Computed values

Task: estimate the GW (G0W0@r2SCAN) result for Pb3Si3N8 (No. 174) ((0001) in-plane biaxial strain of -1.6%).
Answer: theoretical band gap E_g 1.30 eV

Task: estimate the HSE06 result for Cu4Hf2Te5S (No. 8).
Answer: theoretical band gap E_g 0.83 eV

Q: What does PBEsol give for In4NPSb2 (No. 156) (using the In4NPAs2 cell parameters)?
A: The theoretical band gap E_g is 0.00 eV.

Q: What does sX-LDA give for C4H6I2N2Zn (No. 63) (at a pressure of 1 GPa)?
A: The theoretical band gap E_g is 4.59 eV.

Q: What does r2SCAN+rVV10 give for ZrPd8 (I4/mmm)?
A: The theoretical band gap E_g is 0.00 eV.

Q: What does PBEsol+DMFT give for CrRh4NiGa2 (No. 123)?
A: The theoretical band gap E_g is 0.00 eV.

Task: estimate the HSE06 result for LuScSi (No. 139).
Answer: theoretical band gap E_g 0.00 eV

Task: estimate the OFR2 result for NbSn3Se7Te (P3m1).
Answer: theoretical band gap E_g 0.00 eV

Q: What does LDA give for CoNiCl6 (No. 162)?
A: The theoretical band gap E_g is 0.00 eV.

Q: What does HSE06 give for CsBrF2 (R-3m)?
A: The theoretical band gap E_g is 4.76 eV.

Q: What does LDA give for Ti6CuTe2 (No. 189) (using the Zr6CuTe2 cell parameters)?
A: The theoretical band gap E_g is 0.00 eV.

Experiment gives unstrained TiO2 (anatase, I41/amd) a band gap of 3.2 eV.
Task: estimate the PBE0 result for anatase TiO2 (I41/amd) (-3% biaxial strain in the (001) plane, other dimensions held).
Answer: theoretical band gap E_g 4.68 eV